Simulation summary

formula, space group, theory, average volume per atom [A^3/atom], observed
triclinic C11H10Cl2N2NiO, "P-1, triclinic", r2SCAN+rVV10, 10.7, -
triclinic CuAg7Zn4, "P-1, triclinic", DFT-r2SCAN, 15.7, -
Tl2Se3O7, P-1, DFT-r2SCAN, 18.9, -
triclinic Au3Se5, "P1, triclinic", r2SCAN+rVV10, 25.2, -
hexagonal GeNb3S6, "P6322, hexagonal", DFT-r2SCAN, 19.8, GeNb3S6 (P63/mcm): volume 19.47 Å³/atom (diffraction)
La5TaN6, C2/m, DFT-r2SCAN, 16.5, -
orthorhombic Ba3Pb2(BO3)3Br, "C2221, orthorhombic", DFT-r2SCAN, 16.9, -
RbK4H5, C2/m, DFT-r2SCAN, 23.5, -